DFT results

Formula; Space group; Case; measured; Method; Remark; Result
K2AgF4 (potassium tetrafluoroargentate(II)); I4/mmm; -; -; r2SCAN; -; E_f -2.29 eV atom⁻¹
Cd3TeS2; Cmc21; +1.2% uniaxial strain along [100]; -; r2SCAN; -; "strain-induced change in total energy 0.463 meV/atom; uniaxial stress (tension positive) 0.532 GPa"
CCo3Sc; Pm-3m; -; -; TPSS; doubtful; density of electronic states g(E) within roughly 0.2 eV on either side of the Fermi level 0.350 states/eV per atom
BeO (beryllium oxide); F-43m; -; BeO (P63mc): volume 6.90 Å³/atom (diffraction); Tersoff (force field); -; volume per atom 7.4 Å3/atom
hcp Rb; P63/mmc; -; Rb (Im-3m): volume 88.70 Å³/atom (90 K, diffraction); PET-OMAD-S (machine-learned potential); -; volume per atom 86.5 Å3/atom
ZrTaNb4N6; P3m1; -1.5% biaxial strain in the (0001) plane; -; PET-MAD-S 1.6 (machine-learned potential); -; volume per atom 10.6 Å3/atom
C2NbSi; P3m1; -; -; PBE; -; min. optical phonon freq. at Γ (imag. as negative) 84.45 cm^-1
anatase TiO2; I41/amd; +2% uniaxial strain along [110], other dimensions held; -; GFN1-xTB (tight binding); -; "strain-induced change in total energy 3.240 meV/atom; uniaxial stress (tension positive) 4.975 GPa"
ordered Sr0.5Ca0.5TaO3; Amm2; -; -; SevenNet-0 (machine-learned potential); -; volume per atom 12.6 Å3/atom
O6PbSnZr2; Pmm2; -0.75% axial strain in the [010] direction; -; PBE; -; electron effective mass 0.36 m_e
ordered Ga0.4Al0.6As0.6Sb0.4; R3m; (11-20) biaxial strain, ε = +2%; -; SevenNet-l3i5 (machine-learned potential); -; volume per atom 27.0 Å3/atom
Zr4Sn2CN; P-3m1; -; -; PET-OMat-S (machine-learned potential); -; "Voigt–Reuss–Hill shear modulus 70.64 GPa; polycrystalline Young's modulus (Hill) 179.2 GPa; second-order elastic constant C11 208.2 GPa; second-order elastic constant C12 88.88 GPa; second-order elastic constant C13 83.72 GPa; second-order elastic constant C33 234.4 GPa"
Ru; Fm-3m; -; "Ru (P63/mmc): Young's modulus 475.8 GPa (single crystal, Hill average of measured single-crystal constants); Ru (hcp, P63/mmc): shear modulus 173 GPa"; optB86b-vdW; -; "density of electronic states g(E) within roughly 0.2 eV on either side of the Fermi level 1.080 states/eV per atom; Fermi velocity averaged over the Fermi surface 6.827 10⁵ m/s; Voigt–Reuss–Hill shear modulus 189.3 GPa; polycrystalline Young's modulus (Hill) 476.3 GPa; second-order elastic constant C11 494.4 GPa; second-order elastic constant C12 244.4 GPa"
B4N3P; P-6m2; -; -; GFN1-xTB (tight binding); doubtful: it relaxed to a cell whose proportions differ from the given one's by over 8%; second-order elastic constant C44 2.96 GPa
B2InMn2; Cmmm; -; -; SevenNet-l3i5 (machine-learned potential); without LO-TO splitting; highest-frequency Γ mode without LO–TO splitting 889 cm^-1
Cd3In2Pt3; Pmm2; -0.5% axial strain in the [010] direction; -; MACE-MPA-0 (machine-learned potential); -; volume per atom 18.9 Å3/atom